Simulation summary

Calculations on Be3SiB2 in I-42d, #122 with GGA-PBE yield a volume of 8.6 Å³/atom.
Calculations on TlCdIBr2 in I4/mcm, #140 with r2SCAN+rVV10 yield a volume of 32.8 Å³/atom.
Calculations on RbScCl3 in Imma, #74 with r2SCAN+rVV10 yield a volume of 26.3 Å³/atom.
In the lab, BaGe (Cmcm) shows a volume of 32.45 Å³/atom (diffraction). Calculations on BaGe in P2_12_12_1, #19 with GGA-PBE yield a volume of 33.0 Å³/atom.
Calculations on Li2SrSn in Fm-3m, #225 with r²SCAN yield a volume of 23.1 Å³/atom.
With r²SCAN, we obtain for HfNi3Au2 in Pmn21 a volume of 14.2 Å³/atom.
In the lab, AgEuSeF (P4/nmm) shows a volume of 19.89 Å³/atom (293 K, diffraction). Calculations on AgEuSeF in P4/nmm, #129 with r²SCAN yield a volume of 19.7 Å³/atom.
With PBE0, we obtain for Ba4Mg3(CO3)6(C2O4) in P-1, #2 a volume of 12.6 Å³/atom.